DFT results

When a (010)-oriented surface of ordered Sn<sub>0.5</sub>Ge<sub>0.25</sub>Si<sub>0.25</sub> [Cm, monoclinic] (t<sub>film</sub> = 11.0 Å) is calculated with revPBE, the work function is 3.95 eV.
We ran r²SCAN on L12 Au3Ag [Pm-3m] and found that its calculated band-gap energy is 0.00 eV.
We ran vdW-DF-C09 on a germanium atom occupying an aluminum lattice site (Ge<sub>Al</sub>) (site 2 of 2) in Ru<sub>2</sub>Ir<sub>2</sub>CuAl<sub>3</sub> [I-4m2, tetragonal] (16.7% Ge doping) (remark: doubtful) and found that its average DOS within approximately ±0.4 eV of the Fermi level is 0.657 states/eV per atom.
We ran LDA on the (110) surface of Fe2CoNiB2 [Fmm2] (7.0 Å film) and found that its spin polarisation near the Fermi level is -37.56 %.
We ran HSE06@PBE on a neutral aluminum-site vacancy (V<sub>Al</sub>) in α-AlF<sub>3</sub> (32-atom supercell) and found that its calculated largest spacing between adjacent energy levels near the Fermi level is 8.512 eV, its calculated HOMO-LUMO gap is 0.625 eV, its net spin magnetization integrated over the cell is 3 Bohr magnetons and its maximum site-projected spin moment is 0.329 Bohr magnetons. Experimentally, undoped AlF3 (R-3c) has a band gap of 11.0 eV (approximate value).
We ran GGA-PBE on a (100)-oriented surface of Ba<sub>2</sub>CdAs<sub>2</sub> [Cmc2<sub>1</sub>, orthorhombic] (t<sub>film</sub> = 6.8 Å) (remark: doubtful: it includes the strain energy of another functional's geometry) and found that its surface energy is 0.69 J/m^2.
When a neutral Ga vacancy (next to 1 Ga and 3 Se) in a sheet of Ga2TeSe (36-atom cell) is calculated with GGA-PBEsol, the calculated largest spacing between adjacent energy levels near the Fermi level is 0.645 eV and the calculated HOMO-LUMO gap is 0.000 eV.
We ran vdW-DF on a silver atom occupying a silicon lattice site (Ag<sub>Si</sub>) (site 2 of 2) in ordered Ge<sub>0.25</sub>Si<sub>0.75</sub>O<sub>2</sub> [C2/m, monoclinic] (site fraction 1/9) and found that its net spin magnetization integrated over the cell is 1 Bohr magnetons and its maximum site-projected spin moment is 0.354 Bohr magnetons.
When a (0001)-oriented surface of β-Sn<sub>3</sub>N<sub>4</sub> (t<sub>film</sub> = 8.6 Å) is calculated with GGA-PBEsol (remark: doubtful: the cell's symmetry or starting geometry may have kept it from a lower structure), the valence band maximum below the vacuum level is 5.79 eV. In the lab, Sn3N4 (Fd-3m) shows an ionisation energy of 5.9 eV (film).
We ran GGA-PBEsol on a (10-10)-oriented surface of wurtzite CuH (t<sub>film</sub> = 9.8 Å) and found that its height difference between the highest and lowest nuclei in the film is 8.520 angstrom and its shortest interatomic distance is 1.647 angstrom.
When a neutral iodine-site vacancy (V<sub>I</sub>) in 2H-PbI<sub>2</sub> (in-plane strain: -3% biaxial, plane: (0001), cell size: 27 atoms, μ_Pb at the Pb-rich limit) is calculated with LDA (remark: doubtful: it includes the strain energy of another functional's geometry), the defect formation enthalpy ΔH<sub>f</sub> is 1.31 eV.
When a tin atom occupying an aluminum lattice site (Sn<sub>Al</sub>) (next to 9 Al and 3 Co) in CoAl [P-3m1, trigonal] (16.7% Sn doping) is calculated with GGA-PBEsol, the average DOS within approximately ±0.4 eV of the Fermi level is 0.897 states/eV per atom, the spin polarisation near the Fermi level is -52.98 %, the net spin magnetization integrated over the cell is 8.822 Bohr magnetons and the maximum site-projected spin moment is 1.838 Bohr magnetons.